Simulation summary

Al<sub>2</sub>InAs<sub>3</sub> (space group I-4m2, no. 119); PET-OMAD-S+D3(BJ) (machine-learned potential); average κ<sub>L</sub> at 300 K: 15.23 W/m·K; phonon thermal conductivity κ<sub>ph</sub> in the plane normal to c at 300 K: 17.57 W/m·K; mean κ<sub>lat</sub> of the monoisotopic crystal at T = 300 K: 15.24 W/m·K
C (space group Fd-3m), at 12 GPa; DFT-PBEsol; average κ<sub>L</sub> at 300 K: 2634 W/m·K; mean κ<sub>lat</sub> of the monoisotopic crystal at T = 300 K: 3578 W/m·K [lab value: C (Fd-3m) at ambient pressure: thermal conductivity 2200 W/(m K) (300 K)]
B2AsBi (space group P-4m2); PET-OMat-S (machine-learned potential); average κ<sub>L</sub> at 300 K: 121.3 W/m·K; phonon thermal conductivity κ<sub>ph</sub> in the plane normal to c at 300 K: 145.5 W/m·K; κ<sub>L</sub>,c(300 K): 72.72 W/m·K; mean κ<sub>lat</sub> of the monoisotopic crystal at T = 300 K: 124.8 W/m·K
GaP, at 2 GPa; PET-OMat-S (machine-learned potential); average κ<sub>L</sub> at 300 K: 110.5 W/m·K; mean κ<sub>lat</sub> of the monoisotopic crystal at T = 300 K: 124.2 W/m·K [lab value: GaP (zincblende, F-43m) at ambient pressure: thermal conductivity 77 W/(m K) (298 K)]
CaF2 (space group Fm-3m); PET-MAD-S 1.6 (machine-learned potential); average κ<sub>L</sub> at 300 K: 8.443 W/m·K; mean κ<sub>lat</sub> of the monoisotopic crystal at T = 300 K: 8.480 W/m·K [lab value: thermal conductivity 9.71 W/(m K) (298 K)]
epsilon-FeSi, at 6 GPa; PET-OMAD-S (machine-learned potential); average κ<sub>L</sub> at 300 K: 18.31 W/m·K; mean κ<sub>lat</sub> of the monoisotopic crystal at T = 300 K: 18.57 W/m·K [lab value: FeSi (P213) at ambient pressure: thermal conductivity 10.1 W/(m K) (293 K)]
CdCN2 (space group R-3m); PET-MAD-S 1.6 (machine-learned potential); average κ<sub>L</sub> at 300 K: 5.560 W/m·K; phonon thermal conductivity κ<sub>ph</sub> in the plane normal to c at 300 K: 5.355 W/m·K; κ<sub>L</sub>,c(300 K): 5.970 W/m·K; mean κ<sub>lat</sub> of the monoisotopic crystal at T = 300 K: 5.603 W/m·K
half-Heusler PdScSb; PET-OMAD-S (machine-learned potential); average κ<sub>L</sub> at 300 K: 12.66 W/m·K; mean κ<sub>lat</sub> of the monoisotopic crystal at T = 300 K: 12.90 W/m·K
antifluorite Li<sub>2</sub>Se (space group Fm-3m, no. 225); PET-OMat-S (machine-learned potential); average κ<sub>L</sub> at 300 K: 8.640 W/m·K; mean κ<sub>lat</sub> of the monoisotopic crystal at T = 300 K: 9.260 W/m·K
ZnAl2O4 spinel (space group Fd-3m); DFT-PBEsol; average κ<sub>L</sub> at 300 K: 29.32 W/m·K; mean κ<sub>lat</sub> of the monoisotopic crystal at T = 300 K: 30.14 W/m·K [lab value: thermal conductivity 27.3 W/(m K) (ceramic, 97.0% dense, xenon flash)]
Al<sub>2</sub>NP (space group Pmc2<sub>1</sub>, no. 26); PET-OMat-S (machine-learned potential) (remark: doubtful); average κ<sub>L</sub> at 300 K: 46.65 W/m·K; mean κ<sub>lat</sub> of the monoisotopic crystal at T = 300 K: 46.66 W/m·K
O3-ScNaO<sub>2</sub> (space group R-3m, no. 166), (0001)-plane biaxial strain: +1%; PET-OMat-S (machine-learned potential); average κ<sub>L</sub> at 300 K: 8.395 W/m·K; phonon thermal conductivity κ<sub>ph</sub> in the plane normal to c at 300 K: 10.24 W/m·K; κ<sub>L</sub>,c(300 K): 4.705 W/m·K; mean κ<sub>lat</sub> of the monoisotopic crystal at T = 300 K: 8.397 W/m·K
CuNaO<sub>2</sub> (space group C2/m, no. 12); PET-OMAD-S (machine-learned potential); average κ<sub>L</sub> at 300 K: 13.69 W/m·K; mean κ<sub>lat</sub> of the monoisotopic crystal at T = 300 K: 13.78 W/m·K
ordered AlP<sub>0.5</sub>Sb<sub>0.5</sub> (space group P-4m2, no. 115), under uniaxial strain of +2.4% in the [110] direction; PET-OMat-S+D3(BJ) (machine-learned potential); average κ<sub>L</sub> at 300 K: 32.39 W/m·K; phonon thermal conductivity κ<sub>ph</sub> in the plane normal to c at 300 K: 35.57 W/m·K; κ<sub>L</sub>,c(300 K): 26.04 W/m·K; mean κ<sub>lat</sub> of the monoisotopic crystal at T = 300 K: 33.10 W/m·K
ordered Ga<sub>0.5</sub>Al<sub>0.5</sub>P (space group P3m1, no. 156); PET-OMAD-S (machine-learned potential); average κ<sub>L</sub> at 300 K: 42.90 W/m·K; phonon thermal conductivity κ<sub>ph</sub> in the plane normal to c at 300 K: 46.67 W/m·K; κ<sub>L</sub>,c(300 K): 35.37 W/m·K; mean κ<sub>lat</sub> of the monoisotopic crystal at T = 300 K: 43.86 W/m·K
ordered ZnSe<sub>0.5</sub>Te<sub>0.5</sub> (space group P-4m2, no. 115), under uniaxial strain of +1% in the [001] direction; PET-MAD-S 1.6 (machine-learned potential); average κ<sub>L</sub> at 300 K: 15.23 W/m·K; phonon thermal conductivity κ<sub>ph</sub> in the plane normal to c at 300 K: 15.22 W/m·K; κ<sub>L</sub>,c(300 K): 15.23 W/m·K; mean κ<sub>lat</sub> of the monoisotopic crystal at T = 300 K: 15.93 W/m·K